Simulation summary

We ran r2SCAN+rVV10 on LiVO2F2 (I41md) and found that its density is 3.63 g/cm3 and its energy of cohesion is 5.18 eV/atom.
We ran PBEsol+U+V (U and V by linear response) on TcMnO3 (R-3) (element: Tc) and found that its maximum atomic moment m_max within PBEsol+U+V is 4.11 μB.
We ran HSE on Sr2YNbO6 (strontium yttrium niobate) (Fm-3m) and found that its theoretical lowest direct bandgap is 4.53 eV. In the lab, Sr2YNbO6 (P21/c) shows a band gap of 3.9 eV (powder, diffuse reflectance).
When CdMgLi2P2 (P-4m2) is calculated with HSE, the theoretical lowest direct bandgap is 2.22 eV.
We ran GGA-PBE on AgHgAsS3 (Cc) and found that its mean atomic volume is 23.6 Å^3/atom. Experiment gives it a volume of 21.86 Å³/atom (diffraction).
We ran r²SCAN on Na2WO4 (Fddd) and found that its heat of formation is -2.29 eV/atom. In experiments on Na2WO4 (cubic, Fd-3m), the formation enthalpy is -1547 kJ/mol (298 K).
When MnO2 (manganese dioxide) (Fd-3m) is calculated with r²SCAN, the proportion of oxygen p states at the valence band edge is 71 %.
We ran r²SCAN on TiWCo2Ge2 (I-42d) and found that its total magnetic moment per atom is 0.00 μB per atom.
We ran r²SCAN on LiBO2 (P21/c) and found that its mean atomic volume is 9.2 Å^3/atom. Experimentally, it has a volume of 9.26 Å³/atom (diffraction).
When InGaSe2 (R3m) is calculated with r2SCAN+rVV10, the total magnetic moment per atom is 0.00 μB per atom.
We ran r²SCAN on ScMn2Fe4Ga2Ge2Si2 (Immm) and found that its total magnetic moment per atom is 0.00 μB per atom.
We ran r²SCAN on Pd2Y3 (C2/m) and found that its total magnetic moment per atom is 0.10 μB per atom.
When TiFeGe (P-62m) is calculated with r²SCAN, the incompressibility is 144 GPa.
When Dy2O2S (dysprosium oxysulfide) (P-3m1) is calculated with r2SCAN+rVV10, the mean atomic volume is 16.2 Å^3/atom.
We ran r2SCAN+rVV10 on TlAgHgTe2 (Pnma) and found that its incompressibility is 33 GPa.
When Ga3DyGe3 (R3) is calculated with r²SCAN, the mean atomic volume is 22.3 Å^3/atom.